rock-salt CdS by DFT (LDA) -> G$_H$ 39.75 GPa, Young's modulus E in the Hill approximation 104.9 GPa, total energy per atom referenced to the wurtzite (B4) structure 14.11 meV per atom, VRH Poisson's ratio 0.319, polycrystalline longitudinal elastic wave velocity v$_l$ 4.876 km s⁻¹, speed of sound (shear waves, polycrystal) 2.514 km s⁻¹; vs measured: CdS (P63mc): longitudinal speed of sound = 4.47 km/s; CdS (hexagonal, P63mc): shear modulus = 15 GPa (293 K, polycrystal average from single-crystal data), Young's modulus = 42 GPa (293 K, polycrystal average from single-crystal data), Poisson's ratio = 0.38 (293 K, polycrystal average from single-crystal data); CdS (wurtzite, P63mc): transverse speed of sound = 1.84 km/s
SnSi$_2$C$_3$ (space group Cm) by PET-OMat-S (machine-learned potential) -> G$_H$ 130.7 GPa, Young's modulus E in the Hill approximation 312.4 GPa
lime (CaO) by DFT-PBEsol -> G$_H$ 80.29 GPa, Young's modulus E in the Hill approximation 195.7 GPa, elastic tensor component C$_{11}$ 229.3 GPa, elastic tensor component C$_{12}$ 59.28 GPa, elastic tensor component C$_{44}$ 77.28 GPa; vs measured: shear modulus = 76.1 GPa (lime, polycrystal, 298 K, 98% dense, ultrasonic interferometry), Young's modulus = 181 GPa (polycrystal, 273 K), C11 = 222 GPa (298 K), C12 = 59 GPa (NaCl type, single crystal, 298 K), C44 = 81 GPa (NaCl type, single crystal, 298 K, adiabatic)
Co$_4$Mn$_3$ (space group R-3m) by MEAM (force field) -> G$_H$ 63.87 GPa, Young's modulus E in the Hill approximation 171.0 GPa, elastic tensor component C$_{11}$ 276.4 GPa, elastic tensor component C$_{12}$ 131.2 GPa, elastic tensor component C$_{13}$ 123.0 GPa, elastic tensor component C$_{33}$ 281.0 GPa
SnSi$_{13}$ (space group R3), same cell size and shape as GeSi$_{13}$ by GFN1-xTB (tight binding) -> G$_H$ 44.48 GPa, Young's modulus E in the Hill approximation 115.1 GPa, elastic tensor component C$_{11}$ 159.2 GPa, elastic tensor component C$_{12}$ 63.83 GPa, elastic tensor component C$_{13}$ 56.27 GPa
InAuSb2 (space group P-4m2), on the lattice of InGaSb2 by PET-MAD-S 1.6 (machine-learned potential) -> G$_H$ 3.08 GPa, Young's modulus E in the Hill approximation 9.05 GPa, elastic tensor component C$_{11}$ 57.48 GPa, elastic tensor component C$_{12}$ 42.55 GPa, elastic tensor component C$_{13}$ 50.06 GPa, elastic tensor component C$_{33}$ 50.74 GPa
ZnO (space group P4$_2$/mnm) by DFT (LDA) -> G$_H$ 33.25 GPa, Young's modulus E in the Hill approximation 92.85 GPa, total energy per atom referenced to the wurtzite (B4) structure 37.06 meV per atom; vs measured: ZnO (P63mc): Young's modulus = 123.5 GPa (bulk reference value, conventional grain size); ZnO (zincite, P63mc): shear modulus = 46.8 GPa (single crystal, 298 K)
NaCl-type YS by PET-OMAD-S (machine-learned potential) -> G$_H$ 40.73 GPa, Young's modulus E in the Hill approximation 107.1 GPa, elastic tensor component C$_{11}$ 244.8 GPa, elastic tensor component C$_{12}$ 21.95 GPa, elastic tensor component C$_{44}$ 17.50 GPa, VRH Poisson's ratio 0.315; vs measured: shear modulus = 48.88 GPa (single crystal, isotropic average of ultrasonic single-crystal elastic constants), Young's modulus = 125.5 GPa (single crystal, isotropic average of ultrasonic single-crystal elastic constants), C11 = 250 GPa, C12 = 20 GPa, C44 = 30 GPa, Poisson's ratio = 0.284 (NaCl type, polycrystal)
PtCo$_2$RuSi$_8$ (space group R3m) by PET-OMat-S (machine-learned potential) -> G$_H$ 44.45 GPa, Young's modulus E in the Hill approximation 121.4 GPa, elastic tensor component C$_{11}$ 203.6 GPa, elastic tensor component C$_{12}$ 105.9 GPa, elastic tensor component C$_{13}$ 131.2 GPa, elastic tensor component C$_{33}$ 212.6 GPa
NbZrF$_6$ (space group I4/mmm) by MACE-MPA-0 (machine-learned potential) -> G$_H$ 21.82 GPa, Young's modulus E in the Hill approximation 59.83 GPa, elastic tensor component C$_{11}$ 192.9 GPa, elastic tensor component C$_{12}$ 19.72 GPa, elastic tensor component C$_{44}$ 4.06 GPa, highest zone-center phonon frequency of the computed cell 475.1 cm⁻¹
ordered Hf$_{0.5}$Ti$_{1.5}$NbN$_3$ (space group P3m1) by MACE-MPA-0 (machine-learned potential) -> G$_H$ 130.7 GPa, Young's modulus E in the Hill approximation 338.7 GPa, elastic tensor component C$_{11}$ 446.3 GPa, elastic tensor component C$_{12}$ 171.1 GPa, elastic tensor component C$_{13}$ 215.3 GPa, elastic tensor component C$_{33}$ 394.7 GPa
wurtzite CdSe (space group P63mc) by DFT (LDA) -> G$_H$ 14.77 GPa, Young's modulus E in the Hill approximation 40.99 GPa, elastic tensor component C$_{11}$ 81.31 GPa, elastic tensor component C$_{12}$ 54.21 GPa, elastic tensor component C$_{13}$ 45.73 GPa; vs measured: shear modulus = 15.29 GPa (polycrystal, 295 K, from pulse-echo speeds of sound), Young's modulus = 42 GPa, C11 = 74.1 GPa, C12 = 46.1 GPa (wurtzite), C13 = 39.3 GPa (hexagonal, single crystal, constant electric field)
AgAuGa2O4 (space group P-6m2) by MACE-MPA-0 (machine-learned potential) -> G$_H$ 52.06 GPa, Young's modulus E in the Hill approximation 138.4 GPa, elastic tensor component C$_{11}$ 199.0 GPa, elastic tensor component C$_{12}$ 80.15 GPa, elastic tensor component C$_{13}$ 81.68 GPa, elastic tensor component C$_{33}$ 378.7 GPa
ordered Sr$_{0.5}$Ca$_{0.5}$O (space group R-3m) by DFT-PBE -> G$_H$ 61.89 GPa, Young's modulus E in the Hill approximation 151.5 GPa, elastic tensor component C$_{11}$ 172.2 GPa, elastic tensor component C$_{12}$ 52.06 GPa, elastic tensor component C$_{13}$ 48.51 GPa
ZnTe (space group F-43m) by DFT-PBE -> G$_H$ 22.82 GPa, Young's modulus E in the Hill approximation 58.35 GPa, elastic tensor component C$_{11}$ 63.89 GPa, elastic tensor component C$_{12}$ 33.87 GPa, elastic tensor component C$_{44}$ 30.23 GPa; vs measured: shear modulus = 23.5 GPa, Young's modulus = 61.1 GPa, C11 = 71.5 GPa (cubic, single crystal, 298 K), C12 = 41 GPa (sphalerite, single crystal), C44 = 31.2 GPa (300 K)
Fe$_7$CoB$_4$ (space group Cmm2) by PET-OMat-S (machine-learned potential) -> G$_H$ 125.3 GPa, Young's modulus E in the Hill approximation 319.2 GPa, VRH Poisson's ratio 0.274, polycrystalline longitudinal elastic wave velocity v$_l$ 7.279 km s⁻¹, speed of sound (shear waves, polycrystal) 4.063 km s⁻¹, Debye temperature (elastic) 647.7 K
W$_2$Ti$_4$CN (space group P-3m1) by SevenNet-0 (machine-learned potential) -> G$_H$ 64.38 GPa, Young's modulus E in the Hill approximation 176.0 GPa, elastic tensor component C$_{11}$ 326.6 GPa, elastic tensor component C$_{12}$ 187.0 GPa, elastic tensor component C$_{13}$ 150.6 GPa, elastic tensor component C$_{33}$ 348.4 GPa
cubic ZrSrO$_3$ by LAK -> G$_H$ 95.25 GPa, Young's modulus E in the Hill approximation 239.2 GPa, elastic tensor component C$_{11}$ 330.0 GPa, elastic tensor component C$_{12}$ 79.49 GPa, elastic tensor component C$_{44}$ 79.21 GPa; vs measured: ZrSrO3 (perovskite, Pnma): Young's modulus = 170 GPa
SnZrS$_4$ (space group P2/m) by DFT (LDA) (remark: doubtful) -> G$_H$ 25.47 GPa, Young's modulus E in the Hill approximation 64.20 GPa, VRH Poisson's ratio 0.261
diamond cubic Si by rSCAN -> G$_H$ 69.74 GPa, Young's modulus E in the Hill approximation 168.8 GPa, elastic tensor component C$_{11}$ 168.9 GPa, elastic tensor component C$_{12}$ 61.07 GPa, elastic tensor component C$_{44}$ 82.85 GPa; vs measured: shear modulus = 64.1 GPa, Young's modulus = 165 GPa (bulk), C11 = 166 GPa (single crystal, 300 K), C12 = 64 GPa (cubic, single crystal, 298 K), C44 = 80 GPa (cubic, single crystal, 298 K, adiabatic)
MgPbSSe (space group R3m) by SevenNet-l3i5 (machine-learned potential) -> G$_H$ 26.29 GPa, Young's modulus E in the Hill approximation 67.74 GPa, elastic tensor component C$_{11}$ 85.18 GPa, elastic tensor component C$_{12}$ 37.78 GPa, elastic tensor component C$_{13}$ 36.65 GPa, elastic tensor component C$_{33}$ 87.84 GPa
ordered ZnSe$_{0.5}$Te$_{0.5}$ (space group P2) by MACE-MPA-0 (machine-learned potential) -> G$_H$ 26.63 GPa, Young's modulus E in the Hill approximation 69.34 GPa
Sn5STe4 (space group I4/mmm) by PET-OMAD-S (machine-learned potential) -> G$_H$ 21.33 GPa, Young's modulus E in the Hill approximation 55.13 GPa, elastic tensor component C$_{11}$ 73.48 GPa, elastic tensor component C$_{12}$ 53.20 GPa, elastic tensor component C$_{13}$ 5.28 GPa, elastic tensor component C$_{33}$ 124.0 GPa
ordered In$_{0.5}$Al$_{0.5}$Sb (space group P-4m2) by DFT (LDA) -> G$_H$ 26.67 GPa, Young's modulus E in the Hill approximation 68.43 GPa, energy relative to the P3m1 phase -9.81 meV per atom, VRH Poisson's ratio 0.283, estimated Vickers hardness (empirical correlation) 4.027 GPa
Ga$_3$AsSb$_2$ (space group Imm2), same cell size and shape as In$_3$AsSb$_2$ by PET-MAD-S 1.6 (machine-learned potential) -> G$_H$ 25.99 GPa, Young's modulus E in the Hill approximation 56.59 GPa, VRH Poisson's ratio 0.089, polycrystalline longitudinal elastic wave velocity v$_l$ 3.587 km s⁻¹, speed of sound (shear waves, polycrystal) 2.410 km s⁻¹, Debye temperature (elastic) 245.2 K
Cu (space group Fm-3m) by CHGNet 0.3.0 (machine-learned potential) -> G$_H$ 31.10 GPa, Young's modulus E in the Hill approximation 87.96 GPa, elastic tensor component C$_{11}$ 188.8 GPa, elastic tensor component C$_{12}$ 161.9 GPa, elastic tensor component C$_{44}$ 53.96 GPa, VRH Poisson's ratio 0.414; vs measured: shear modulus = 48 GPa (polycrystal, 293 K), Young's modulus = 125 GPa (annealed), C11 = 168.3 GPa (fcc), C12 = 122.1 GPa (single crystal, 298 K), C44 = 75.4 GPa (cubic, single crystal, 298 K), Poisson's ratio = 0.36 (298 K)
BiSb3S6 (space group R3m) by PET-OMat-S+D3(BJ) (machine-learned potential) -> G$_H$ 19.67 GPa, Young's modulus E in the Hill approximation 49.95 GPa, elastic tensor component C$_{11}$ 80.26 GPa, elastic tensor component C$_{12}$ 27.33 GPa, elastic tensor component C$_{13}$ 22.45 GPa, elastic tensor component C$_{33}$ 40.55 GPa
PbRu3O8 (space group C2/m) by GFN1-xTB (tight binding) -> G$_H$ 58.35 GPa, Young's modulus E in the Hill approximation 152.2 GPa, VRH Poisson's ratio 0.305, polycrystalline longitudinal elastic wave velocity v$_l$ 5.269 km s⁻¹, speed of sound (shear waves, polycrystal) 2.793 km s⁻¹, Debye temperature (elastic) 408.1 K
Al$_2$Zn$_2$CdO$_6$ (space group R3m) by SevenNet-0 (machine-learned potential) -> G$_H$ 38.48 GPa, Young's modulus E in the Hill approximation 106.3 GPa, elastic tensor component C$_{11}$ 191.1 GPa, elastic tensor component C$_{12}$ 128.7 GPa, elastic tensor component C$_{13}$ 107.7 GPa, elastic tensor component C$_{33}$ 283.5 GPa
AlScO$_3$ (space group R-3) by DFT (LDA) -> G$_H$ 105.4 GPa, Young's modulus E in the Hill approximation 273.1 GPa, elastic tensor component C$_{11}$ 388.2 GPa, elastic tensor component C$_{12}$ 184.5 GPa, elastic tensor component C$_{13}$ 132.8 GPa; vs measured: AlScO3 (perovskite, Pnma): shear modulus = 140 GPa (isotropic aggregate value)
ordered ZrS$_{0.5}$Se$_{1.5}$ (space group P-3m1), ordered, space group P-3m1, 25% unlike pairs by GFN1-xTB (tight binding) (remark: doubtful: it relaxed to a cell whose proportions differ from the given one's by over 8%) -> G$_H$ 16.26 GPa, Young's modulus E in the Hill approximation 43.16 GPa, highest zone-center phonon frequency of the computed cell 254.8 cm⁻¹, ΔE vs. P3m1 order -0.197 meV per atom
Ba2ZrSnO6 (space group P4/mmm) by DFT-PBE -> G$_H$ 89.93 GPa, Young's modulus E in the Hill approximation 223.0 GPa, elastic tensor component C$_{11}$ 269.9 GPa, elastic tensor component C$_{12}$ 77.41 GPa, elastic tensor component C$_{13}$ 79.29 GPa